According to B3LYP, HfSn2S2Se4 (space group P3m1, no. 156) has a calculated direct gap Eg,dir of 2.069 eV.
According to DFT-HSE06, SrEu4Mg (space group P4/mmm, no. 123) has a frequency of the lowest Γ-point optical mode (negative values denote imaginary frequencies) of 30.10 cm-1.
According to HISS, LuAgP2 (space group P4/nmm) has a mean density of states in a window of roughly ±0.2 eV centred on EF of 0.138 states/eV per atom.
At the MS0 level, Ag6AsPS8 (space group Pm, no. 6) shows an effective mass of electrons of 0.24 m₀.
At the DFT-HSE06 level, AgCo4Ni3 (space group P3m1, no. 156) (remark: doubtful: the run may have ended in a false, metastable or unconverged electronic or spin state) shows a mean density of states in a window of roughly ±0.2 eV centred on EF of 0.252 states/eV per atom, a near-EF spin polarization of -16.86 % and a maximum site-projected spin moment of 2.156 Bohr magnetons.
According to DFT-r2SCAN, Mo4GaTe4Se4 (space group F-43m, no. 216) (+0.75% (001) biaxial strain) has a net magnetic moment μ of 0.08 μ_B/atom.
According to PET-MAD-S 1.6 (machine-learned potential), LiAgPb2Te2F2 (space group P-4m2, no. 115) has a GH of 13.34 GPa, a Young's modulus (Voigt–Reuss–Hill average) of 36.56 GPa, an elastic modulus C11 of 80.48 GPa, an elastic modulus C12 of 32.66 GPa, an elastic modulus C13 of 36.52 GPa and an elastic modulus C33 of 56.24 GPa.
According to r2SCAN+SOC, Ti2Nb2IrCu (space group P4/mmm) has a V/N of 15.8 Å³ per atom.
At the DFT-r2SCAN level, MnFe4Pt3 (space group Pm, no. 6) (-2% (001) biaxial strain) shows a net magnetic moment μ of 0.00 μ_B/atom.
According to DFT-HSE06, Ta2WFe (space group P4/mmm) (no spin) (remark: doubtful: it includes the strain energy of another functional's geometry) has an energy relative to the ferromagnetically initialized state of 459.0 meV per Fe atom.
According to HISS+SOC, ferroelectric orthorhombic hafnia (shear strain of +3.38% between the [010] and [001] directions) has a calculated direct gap Eg,dir of 7.243 eV. When unstrained HfO2 (monoclinic, P21/c) is measured, the smallest direct gap is 5.61 eV (powder, 300 K, diffuse reflectance).
At the HSE12 level, Sc4Mn2Fe2Si3Ge (space group Pm, no. 6) shows a net magnetic moment μ of 1.12 μ_B/atom.